Formula; Space group; System; Functional; Remark; Result; measured
C₁₃H₉NSe; No. 19; P = 2 GPa; rVV10; without LO-TO splitting; maximum zone-center phonon frequency (no LO-TO splitting) 3158 1/cm; -
Nb3IrNi3Si5; R3m; -; MACE-MPA-0 (machine-learned potential); -; "C44 18.89 GPa; ν_VRH 0.412; v_L (polycrystal) 5.288 km s⁻¹; polycrystalline transverse sound velocity 2.048 km s⁻¹; Debye characteristic temperature from elastic data 277.5 K"; -
ordered ZnGa₀.₅In₀.₅; No. 51; -; HISS; -; density of states within about 0.2 eV of the Fermi energy 0.295 states/eV per atom; -
Pb₃Se₄; No. 12; -; LDA; -; density of states within about 0.2 eV of the Fermi energy 0.543 states/eV per atom; -
GaAl2B2P5; R3m; -; HSE; -; calculated VBM–CBM gap 1.48 eV; -
Mg₃CdZn₂S₆; No. 8; -; PET-OMAD-S (machine-learned potential); without LO-TO splitting; maximum zone-center phonon frequency (no LO-TO splitting) 361 1/cm; -
CrTi₂Te₄; No. 12; all spins aligned parallel; LDA; -; largest local magnetic moment (spin contribution) 2.622 Bohr magnetons; -
ordered Si₂.₅Ge₀.₅P₄; No. 9; -; GGA-PBEsol; -; formation energy 0.01 eV atom⁻¹; -
Ti₂In₃; No. 83; -; MACE-MPA-0 (machine-learned potential); -; "C44 58.15 GPa; ν_VRH 0.290; v_L (polycrystal) 4.439 km s⁻¹; polycrystalline transverse sound velocity 2.412 km s⁻¹; Debye characteristic temperature from elastic data 295.6 K"; -
Fe₂CoAlC; No. 123; P = 3 GPa; GGA-PBEsol; -; relative volume change -1.235 %; -
PtIr₃Al₄; No. 229; -; HSE; doubtful: the cell is unstable against strain in DFT; "C11 172.3 GPa; C12 276.3 GPa; C44 128.6 GPa"; -
Ti₃Sn; No. 221; under biaxial strain of +1.6% in the (001) plane; GGA-PBEsol; -; volume per atom 17.4 A^3/atom; -
W₃CrO₁₂; No. 8; -; rev-vdW-DF2; doubtful: the cells may differ in a second way, such as a distortion that only some of them made, so their differences needn't come from the stated change; calculated minimum direct band gap 1.178 eV; -
CaTl2Se2O8; R-3m; -; LDA; doubtful; hole eff. mass (directional harmonic avg.) 1.970 m₀; -
V₃Te₂Se₄; No. 8; uniaxial strain ∥ [010]: -2%; PBEsol+DMFT; -; "long-time d-shell moment in the paramagnet (maximum over sites) 0.501 Bohr magnetons; maximum short-time (τ = 0) d-shell moment 1.948 Bohr magnetons; m*/m_band 1.397"; -
In₂GaSe₂S; No. 156; P = 1.5 GPa; HSE06+D3; -; calculated VBM–CBM gap 1.40 eV; -
C2H10N2OS3W; P21/c; -; r2SCAN+D3(BJ); -; formation energy -0.51 eV atom⁻¹; -
NiCo₅Ge₃; No. 193; P = 4 GPa; LDA; -; total magnetic moment per atom 0.09 μB per atom; -
ZrMn₂Zn₃; No. 123; under biaxial strain of -1% in the (001) plane; N12; -; total magnetic moment per atom 0.00 μB per atom; -
GdKSe₂; No. 166; -; HSE; -; volume per atom 29.8 A^3/atom; -
Mn₃Ga₂Si; No. 65; -; PBEsol+DMFT; -; "long-time d-shell moment in the paramagnet (maximum over sites) 2.444 Bohr magnetons; maximum short-time (τ = 0) d-shell moment 2.897 Bohr magnetons"; -
Co₅GaAs; No. 123; -; r²SCAN; -; formation energy 0.03 eV atom⁻¹; -
thortveitite-type Lu₂Si₂O₇; -; -; PET-OMAD-S (machine-learned potential); -; volume per atom 12.7 A^3/atom; volume 12.51 Å³/atom (293 K, diffraction)
AsS; No. 186; -; LDA; doubtful: it includes the strain energy of another functional's geometry; formation energy 0.29 eV atom⁻¹; AsS (α, realgar, P21/c): formation enthalpy -31.8 kJ/mol, or -0.165 eV/atom (298.15 K)